## Hf₅ZrN₆ in P-6
PET-OMat-S (machine-learned potential) results
ΔE_f: -1.58 eV per atom

## Pt₄SeS₅Te₂ in P1
r2SCAN+D3(BJ) results
ΔE_f: -0.45 eV per atom

## PdPtS₄ in Fdd2
LDA results
remark: doubtful: it includes the strain energy of another functional's geometry
ΔE_f: -0.40 eV per atom

## PoGa₂Se₄ in I4/m
PET-MAD-S 1.6 (machine-learned potential) results
ΔE_f: -0.53 eV per atom

## Au₂C₃Se₃ in P-1
PBEsol+D3(BJ) results
remark: doubtful: it includes the strain energy of another functional's geometry
ΔE_f: 0.46 eV per atom

## ScNi₂P₂ in I4/mmm
vdW-DF results
remark: doubtful: it includes the strain energy of another functional's geometry
ΔE_f: -0.80 eV per atom

## LaYMg₂Cd₄ in P4/mmm
r2SCAN+D3(BJ) results
ΔE_f: -0.36 eV per atom

## H₂MnOCl₂ in Pnma
N12 results
remark: doubtful: it includes the strain energy of another functional's geometry
ΔE_f: -0.97 eV per atom
experimental value: formation enthalpy = -789.6 kJ/mol (298 K, quoted from the National Bureau of Standards tables)

## Li3MgRh4Zn4 in Cm
r²SCAN results
ΔE_f: -0.31 eV per atom

## ScAu₃ in Pmmn
TM results
ΔE_f: -0.60 eV per atom

## InGaAl₄SbAs₅ in Cm
GAM results
ΔE_f: 0.10 eV per atom

## ScNiSn in Pnma
PBEsol results
ΔE_f: -0.69 eV per atom

## RuRh₅Al₆ in Immm
optB88-vdW results
remark: doubtful: it includes the strain energy of another functional's geometry
ΔE_f: -1.02 eV per atom

## In₂AlSb₃ in Pmmn
r²SCAN results
remark: doubtful: it includes the strain energy of another functional's geometry
ΔE_f: 0.01 eV per atom

## CaPt₄Ge₂ in P4₂/mnm
MACE-MPA-0 (machine-learned potential) results
ΔE_f: -0.69 eV per atom

## TaNi₂AlGe₂ in I4mm
HSE06 results
ΔE_f: -0.25 eV per atom

## NbIr₈ in I4/mmm
MACE-MPA-0 (machine-learned potential) results
ΔE_f: -0.20 eV per atom

## Ti₂InGa in P4/mmm
r2SCAN+D3(BJ) results
ΔE_f: -0.42 eV per atom

## YNiP2 in I-4m2
HSE06 results
remark: doubtful: it includes the strain energy of another functional's geometry
ΔE_f: -1.15 eV per atom

## ZrNbNiSi2 in C2/m
PET-OMat-S (machine-learned potential) results
ΔE_f: -0.80 eV per atom

## AlInBi4Se8 in P2/m
SG4 results
ΔE_f: -0.37 eV per atom

## CaV₂Ga₄ in I4/mmm
PBEsol results
ΔE_f: -0.34 eV per atom

## MgYScAl in F-43m
vdW-DF3-opt2 results
remark: doubtful: it includes the strain energy of another functional's geometry
ΔE_f: -0.29 eV per atom

## LiAl2Pt3Pd6 in C2/m
PET-OMAD-S (machine-learned potential) results
ΔE_f: -0.55 eV per atom

## Sr₄MgIn₃ in R-3m
PET-MAD-S 1.6 (machine-learned potential) results
ΔE_f: -0.44 eV per atom

## Zr₂TiGe₂ in P4/mbm
OFR2 results
remark: doubtful: it includes the strain energy of another functional's geometry
ΔE_f: -0.81 eV per atom

## Cu₃In in I4/mmm
PET-OMat-S (machine-learned potential) results
ΔE_f: 0.03 eV per atom

## B20 PdAl
MACE-MPA-0 (machine-learned potential) results
ΔE_f: -0.92 eV per atom
experimental value: PdAl (phase not stated): formation enthalpy = -180 kJ/mol

## In₂CdGeSe₄ in I-42m
MACE-MPA-0 (machine-learned potential) results
ΔE_f: -0.37 eV per atom

## TiTe₅ in Cmcm
PET-OMat-S (machine-learned potential) results
remark: doubtful: it includes the strain energy of another functional's geometry
ΔE_f: -0.35 eV per atom

## La₂Cr₄Si₃GeC₂ in I4mm
MACE-MPA-0 (machine-learned potential) results
ΔE_f: -0.44 eV per atom

## Pd₈CuGe₂ in Immm
PBEsol results
ΔE_f: -0.34 eV per atom